When Y2PdTe (R3m) is calculated with OFR2, the calculated energy band gap is 0.00 eV.

When ordered Ca2NCl0.5I0.5 (#187) (under an applied pressure of 8 GPa) is calculated with PBEsol, the calculated energy band gap is 1.94 eV.

When As2CsMg4P (#123) is calculated with DD-PBE0, the calculated energy band gap is 2.16 eV.

We ran sX-LDA on ordered Zr0.5Ti0.5PtSi (#115) (-4.5% isotropic strain within the (001) plane) and found that its calculated energy band gap is 1.02 eV.

When Nb3Ta2Mo (Amm2) is calculated with HSE06, the calculated energy band gap is 0.00 eV.

When AgBr8CuGa2 (#5) is calculated with PBEsol+D3(BJ), the calculated energy band gap is 1.66 eV.

We ran r²SCAN on ordered Sn0.125Ge0.125Si0.75 (#8) and found that its calculated energy band gap is 0.47 eV.

When D1a MoNi4 (+3% biaxial strain in (001), no Poisson relaxation) is calculated with revTPSS, the calculated energy band gap is 0.00 eV. Experiment gives unstrained MoNi4 (I4/m) a band gap of 0 eV (metallic, no gap).

We ran HSE12+SOC on Cs2ZrCl6 (P-3m1) (+1.5% uniaxial strain along [1-100]) and found that its calculated energy band gap is 5.47 eV. When Cs2ZrCl6 (Fm-3m) is measured, the optical gap is 4.77 eV (nanostructure, UV-visible absorption onset).

When FeNi7 (#225) is calculated with PBEsol+DMFT, the calculated energy band gap is 0.00 eV.

When AuFeO2 (#166) is calculated with PBEsol+DMFT, the calculated energy band gap is 1.94 eV.

When Hf4N4Sc (#87) is calculated with HSE06, the calculated energy band gap is 0.00 eV.